Calculated properties

With HSE06, we obtain for tetragonal Ag16B8In7S32Sb (space group I-4, no. 82) a calculated band gap of 1.5 eV. Calculations on α-gallium oxide with HSE06 yield a calculated band gap of 4.6 eV. Experimentally, it has a band gap of 5.1 eV (α, corundum). Calculations on rhombohedral F6InSc (space group R-3, no. 148) with r2SCAN yield a calculated band gap of 6.9 eV. Calculations on triclinic MgS2O7 (magnesium pyrosulfate) (space group P-1, no. 2) with HSE06 yield a calculated band gap of 7.9 eV. Calculations on Mg3Ga2Se6 (space group R3) with G0W0 with spin-orbit coupling yield a calculated band gap of 3.0 eV. With r2SCAN, we obtain for hexagonal InRhSm (space group P-62m, no. 189) (remark: 4f levels left out) a calculated band gap of 0.0 eV. With G0W0 with spin-orbit coupling, we obtain for Mg2ZnAs2 (space group P3m1) a calculated band gap of 1.3 eV. With B3LYP, we obtain for Ba7ZnTa16O48 (space group Cm) a calculated band gap of 5.8 eV. Calculations on triclinic KO2Sn (space group P-1, no. 2) with r2SCAN yield a calculated band gap of 3.0 eV. Calculations on tetragonal Bi15FeO64V16 (space group I-4m2, no. 119) with HSE06 yield a calculated band gap of 2.8 eV. Calculations on triclinic CuFNbO3 (space group P-1, no. 2) with HSE06 yield a calculated band gap of 3.7 eV. With an optimally tuned hybrid with spin-orbit coupling, we obtain for chalcopyrite LiGaTe2 (space group I-42d) a calculated band gap of 2.7 eV. When LiGaTe2 (I-42d) is measured, the band gap is 2.41 eV. Calculations on HgIn6Te4 (space group P-1) with HSE06 yield a calculated band gap of 0.0 eV. Calculations on rhombohedral CuN32Si15 (space group R-3, no. 148) with PBE0 yield a calculated band gap of 1.5 eV. Calculations on RbYZnS3 (space group Cmcm) with G0W0 with spin-orbit coupling yield a calculated band gap of 4.4 eV. With r2SCAN0, we obtain for rhombohedral Mg8O32RhSc15 (space group R-3m, no. 166) a calculated band gap of 5.6 eV. Calculations on tetragonal As4Be2SiSn (space group I-4, no. 82) with HSE06 yield a calculated band gap of 1.3 eV. Calculations on tetragonal Dy2MgSi2 (space group P4/mbm, no. 127) with r2SCAN (remark: 4f levels left out) yield a calculated band gap of 0.0 eV. With HSE06, we obtain for double perovskite LaMgNaO6Te a calculated band gap of 4.7 eV. Calculations on triclinic CrN16Ti7Zn8 (space group P1, no. 1) with r2SCANh yield a calculated band gap of 2.2 eV. Calculations on cubic Ba2O6TeZn (space group Fm-3m, no. 225) with HSE06 yield a calculated band gap of 2.7 eV. Experimentally, Ba2O6TeZn (12-layer polytype, R-3m) has a band gap of 3.52 eV (powder, UV-visible absorption). Calculations on monoclinic Al2Cu2SSe3 (space group C2, no. 5) with DD-RSH-CAM with spin-orbit coupling yield a calculated band gap of 3.2 eV. Calculations on tetragonal Ge16MgP32Zn15 (space group I-4, no. 82) with r2SCAN yield a calculated band gap of 1.4 eV. Calculations on monoclinic Cu2S2SiTe2Zn (space group C2, no. 5) with HSE06 yield a calculated band gap of 1.6 eV. With HSE06, we obtain for hexagonal C3CoN3Sr3 (space group P6_3/m, no. 176) a calculated band gap of 1.7 eV. Calculations on monoclinic InPb11Sn4Te16 (space group Cm, no. 8) with HSEsol yield a calculated band gap of 0.0 eV. Calculations on cubic magnesium silicide with DD-RSH-CAM yield a calculated band gap of 0.5 eV. Measurements on Mg2Si (Fm-3m) find a band gap of 0.77 eV (antifluorite, 0 K, indirect). Calculations on monoclinic NO6Ta3 (space group Cm, no. 8) with HSE06 yield a calculated band gap of 3.4 eV. Calculations on tetragonal Hg3I4Te (space group I-4m2, no. 119) with HSE06 yield a calculated band gap of 1.4 eV. With r2SCAN, we obtain for HfSe (space group Fm-3m) (no spin) a calculated band gap of 0.0 eV. Calculations on monoclinic Cd31O16ReTe16 (space group C2, no. 5) with r2SCAN yield a calculated band gap of 0.0 eV. Calculations on orthorhombic CoTeO3 (cobalt tellurite) (space group Pnma, no. 62) with HSE06 yield a calculated band gap of 3.9 eV.